First-principles data

ordered Ge0.5Si0.5C (P3m1), ε_biax = +1% in the (0001) plane by r²SCAN => V/N 11.4 A^3/atom
calcite-type VBO3, AFM, alternating (0001) planes by GGA-PBE => lattice parameter a 4.637 Å, c lattice constant 14.68 Å, D_calc 3.999 g/cm3, nearest-neighbor distance averaged over all atoms 1.515 Å; vs experimental value: VBO3 (R-3c): a = 4.573, c = 14.32 Å (diffraction)
Sr2HfMnO6 (Fm-3m) by PBE+U => V/N 12.6 A^3/atom
Ti3ZrSi3Ge (Pm) by r²SCAN => density of electronic states g(E) within roughly 0.2 eV on either side of the Fermi level 0.358 states/eV per atom
forsterite (Mg2SiO4) by SevenNet-0+D3(BJ) (machine-learned potential) => enthalpy of formation -2.94 eV per atom; vs experimental value: formation enthalpy -2176.9 kJ/mol (forsterite, 298 K)
Tl2NiPbTe4 (I-42m) by GGA-PBEsol => density of electronic states g(E) within roughly 0.2 eV on either side of the Fermi level 0.681 states/eV per atom
MoNbTe4, 2D slab by GGA-PBE => WF 5.00 eV
SbVS4 (P3m1), ε_biax = -2% in the (0001) plane by PBE+D3(BJ) => density of electronic states g(E) within roughly 0.2 eV on either side of the Fermi level 0.456 states/eV per atom, near-E_F spin polarization 37.81 %, maximum atom-resolved spin moment 1.100 μB, energy relative to the unstrained structure 7.618 meV/atom, avg. in-plane stress (+ = tension) -3.192 GPa
B2 PdLi by GGA-PBE => density of electronic states g(E) within roughly 0.2 eV on either side of the Fermi level 0.320 states/eV per atom, mean Fermi velocity ⟨v_F⟩ 7.815 10⁵ m/s, ΔE (vs. P-6m2 phase) 22.97 meV/atom
wolframite WNiO4, -1.2% uniaxial strain parallel to [001] by GGA-PBEsol (remark: doubtful) => harmonic mean of the directional hole effective masses 1.661 m_0
MoSSe, 2D slab, strained +3% along both in-plane axes by GFN1-xTB (tight binding) => energy relative to the unstrained structure 17.16 meV/atom, mean normal membrane stress (tension positive) 2.736 N/m
Ga2In2SSe3 (P3m1) by PBE+D3(BJ) (remark: without LO-TO splitting) => ω_max(Γ) 287 cm^-1
GeZnTe2 (R-3m) by DFT-LDA => elastic stiffness coefficient c13 46.59 GPa, elastic stiffness coefficient c33 95.85 GPa, elastic stiffness coefficient c44 33.57 GPa
CsRbCl2 (P-3m1), +2% biaxial strain in the (0001) plane by GGA-PBEsol (remark: without LO-TO splitting) => ω_max(Γ) 138 cm^-1
Bi3SbSe6, 2D slab by GGA-PBE (remark: doubtful) => ionization potential (IP) 5.83 eV
Ti2NbZrO8 (C222) by SevenNet-l3i5 (machine-learned potential) (remark: without LO-TO splitting) => ω_max(Γ) 740 cm^-1